At the optB86b-vdW level, Ti₄As₃ (I4̄3d) shows a volume of 15.9 Å³ per atom.
At the r2SCAN+rVV10 level, InAsTe₃ (R3m) shows a volume of 32.6 Å³ per atom.
According to r2SCAN with the coupling to phonons, Na7Cd (Fm-3m) has a Sommerfeld constant from r2SCAN with any spin-orbit coupling correction included of 13.19 mJ/(mol K²).
At the HSE06 level, Sm₂ScTaO₇ (Imma) shows a crystallographic density D_x of 7.39 g cm⁻³ and a formation energy ΔE_cp relative to the most competing phases of 11 meV/atom.
According to r2SCAN, for the best-conducting or the mean polarisation, CrV₂Te₄ (Cm) (remark: above a zero of ε1 at 0.36 eV that is too damped to count) has a ħω_p of the lowest plasmon (most conductive polarisation or polarisation average) of 17.59 eV.
According to the Boltzmann equation for a metal (r2SCAN, scaled by Ziman's formula, with PBEsol's spin-orbit correction), Ta₄Ru (I4/m) has a phonon-limited resistivity at 77 K from the Ziman formula (r2SCAN, including any spin-orbit correction) of 2.14 μΩ-cm.
At the r2SCAN with independent particles and r2SCAN's gap level, SrCaYBiO6 (P-1) (gap: own, wavelength: 589, thickness: 500) shows a polarization anisotropy of the absorption onset of 0.03 eV, an optical absorption coefficient α at 589 nm of 0.00 per μm, a photovoltaic efficiency limit for an absorber thickness of 500 nm of 3.0 %, an independent-particle electronic dielectric constant of 4.29 and an Abbe number (ν_d) of 11.9.
According to r2SCAN, Mg₅Ag (Amm2) has a formation energy from the elements of -0.05 eV per atom.
According to r2SCAN, the (100) surface of NaSr₇ (Fm3̄m) has a surface energy of 0.35 J/m2.
According to r2SCAN, orthorhombic Sr₂Ge (Pnma) has a crystallographic density D_x of 4.07 g cm⁻³, a formation energy ΔE_cp relative to the most competing phases of -59 meV/atom and a cohesive energy of 3.14 eV per atom.
According to r2SCAN, from the optical spectrum, Fe₅Co₄ (I4/mmm) has an ω_p,intra of 6.84 eV.
According to r2SCAN+rVV10, Al4Sb3As (P-43m) has a largest eigenvalue of κ_lat (r2SCAN, phonon BTE, T = 300 K) of 43.72 W/(m K).
At the r2SCAN level, tetragonal Cu₂CdGeSe₄ shows a net magnetic moment μ of 0.00 μB/atom.
At the r2SCAN level, FePt₈ (P1̄) shows a G-modulus of 76 GPa and an elastic modulus of 209 GPa.
According to r2SCAN, CdTeI (C2/m) has a net magnetic moment μ of 0.00 μB/atom.
In the lab, MgS (Fm-3m) shows a volume of 17.61 Å³/atom (diffraction). According to r2SCAN+rVV10, at 300 K with vibrations, B3 MgS has an equilibrium volume at 300 K (r2SCAN + phonons) of 22.69 Å³ per atom.
According to perturbation theory (r2SCAN), ZnBeGe₂N₄ (I4̄) has an optical dielectric constant (AMSET input) of 5.3.
According to HSE06, Ba₆AgO₂ (C2/c) has a formation energy from the elements of -1.18 eV per atom.
At the r2SCAN+rVV10 level, BeIn2Te4 (I-4) shows a G-modulus of 20 GPa and an elastic modulus of 50 GPa.
According to r2SCAN, the (130) surface of Hf₃CSb (Cmcm) has a work function Φ of 3.89 eV.
According to r2SCAN, the (011) surface of SrNb₆O₁₆ (Amm2) (remark: may be polar) has a surface energy of 0.89 J/m2.
According to GW (G0W0@r2SCAN), Na₄TiO₄ (P1̄) (start: r²SCAN) has a calculated VBM–CBM gap of 6.01 eV.
At the r2SCAN level, the (010) surface of Cu2PSe3 (Imm2) shows a work function Φ of 4.76 eV.
According to r2SCAN+rVV10, Zn4TeS3 (R3m) has a maximum M_2 (longitudinal acoustic mode) of 2.73 10⁻¹⁵ s³/kg, a Brillouin figure (n⁷p²/ρv)_max of 72.2 10⁻⁹ m² s/kg, a mean refractive index change per unit pressure of -0.46 10⁻³ per GPa and a stress-optical constant C_max of 18.8 per TPa.
At the r2SCAN level, the (100) surface of Ta₄GeB (P4/mcc) shows a work function Φ of 4.51 eV.
According to HSE06, Zr3SnO8 (P2) has a calculated lowest direct bandgap of 5.35 eV and a calculated band-gap energy (incl. SOC) of 5.23 eV.
According to isotropic Eliashberg theory in r2SCAN, Ti8C5 (R-3m) has a superconducting critical temperature T_c (isotropic Migdal–Eliashberg, r2SCAN, with any spin–orbit coupling correction) of 0.0 K.
At the r2SCAN+rVV10 level, the (101̄1) surface of Li₂BaMg₂Ge₂ (R3̄m) shows an ionization potential of 2.61 eV.
According to r2SCAN, TiNb₂O₆ (P321) has a crystallographic density D_x of 5.42 g cm⁻³, a formation energy ΔE_cp relative to the most competing phases of 49 meV/atom, a cohesive energy of 6.75 eV per atom and a density of states at the Fermi energy of 0.40 per eV per atom.
At the r2SCAN level, Ba2Si5N8 (Pmn21) shows a formation energy from the elements of -1.37 eV per atom.
According to Boltzmann equation in r2SCAN, Sr6HfO8 (Fm-3m) has a relative coherence contribution to the lattice thermal conductivity at 300 K (BTE, r2SCAN) of 6.78 %, a κ_L,max/κ_L,min at 300 K (r2SCAN, BTE) of 1.00, a smallest eigenvalue of the κ_L tensor at 300 K (r2SCAN-BTE) of 4.83 W/(m K), an average frequency-normalised phonon linewidth at 300 K (Boltzmann transport, r2SCAN) of 2.75 % and an average κ_L (r2SCAN, 300 K) of 4.83 W/(m K).
At the r2SCAN, intrinsic part, bands filled at 300 K level, In₄Sb₃Se (I4/mmm) shows a σ_SH (r2SCAN) of 33 ħ/e S/cm and a SHC for spin along the spin-current direction (r2SCAN) of 76 ħ/e S/cm.